Computed values

| Formula | Symmetry | Case | Functional | Remark | Result | expt. |
|---|---|---|---|---|---|---|
| GaZnAu$_{2}$Y$_{4}$ | No. 166 | - | DFT-LDA | - | calculated energy gap 0.0 eV | - |
| ZnMg$_{5}$ | No. 38 | (100) biaxial strain, ε = +2% | DFT (PBEsol) | - | electronic density of states near the Fermi level (within about 0.2 eV) 0.351 states/eV per atom; E(ε) − E(0) 4.600 meV per atom; mean in-plane stress (negative in compression) 1.684 GPa | - |
| AuPTe | No. 8 | -1.2% [010] uniaxial strain | WC | doubtful | mean Fermi velocity ⟨v$_{F}$⟩ 6.974 10⁵ m/s | - |
| Nb | Fd-3m | - | DFT (r2SCAN) | - | ρ 8.232 g/cm3; average nearest-neighbor distance ⟨d$_{NN}$⟩ 2.865 Å; lattice constant a 7.662 Å; minimum Nb–neighbor distance d$_{min}$ 2.709 Å | Nb (Im-3m): density = 8.57 g/cm³ (at STP) |
| RuLaLi$_{2}$O$_{6}$ | No. 225 | - | DFT (r2SCAN) | - | electronic density of states near the Fermi level (within about 0.2 eV) 0.403 states/eV per atom | - |
| Na2CdZnF6 | Fm-3m | - | optB88-vdW | - | volume 15 A^3/atom | - |
| C$_{12}$H$_{12}$N$_{2}$Te$_{2}$ | No. 2 | - | rVV10 | - | volume 11 A^3/atom | volume = 11.63 Å³/atom (93 K, diffraction) |
| PtLa$_{4}$O$_{8}$ | No. 65 | at p = 1.5 GPa | hybrid DFT (HSE06) | doubtful | directionally averaged hole effective mass (harmonic mean) 4.745 m_0 | - |
| YAlTa2O8 | P2 | - | DFT (r2SCAN) | - | volume 11 A^3/atom | - |
| CoMgLi$_{2}$N$_{2}$ | No. 160 | - | PET-OMat-S (machine-learned potential) | not the ground state | shear modulus (VRH average) 74.91 GPa; VRH Young's modulus 181.4 GPa; elastic tensor component C$_{11}$ 204.7 GPa; elastic tensor component C$_{12}$ 56.05 GPa; elastic tensor component C$_{13}$ 62.30 GPa; elastic tensor component C$_{33}$ 173.3 GPa | - |
| Sn$_{3}$IrCe | No. 107 | lattice parameters set to CeIrGe$_{3}$ values | DFT (r2SCAN) | - | calculated energy gap 0.0 eV | - |
| ZrTiPt2Si2 | P-4m2 | - | N12 | - | volume 17 A^3/atom | - |